We ran LDA on Cr<sub>5</sub>Te<sub>8</sub> in C2/m ((001)-plane biaxial strain: -1%) and found that its magnetic moment is 0.63 μB per atom. As measured, unstrained CrTe1.6 (alloy, C2/m) has a saturation moment per atom of 0.9231 μB (saturation magnetization).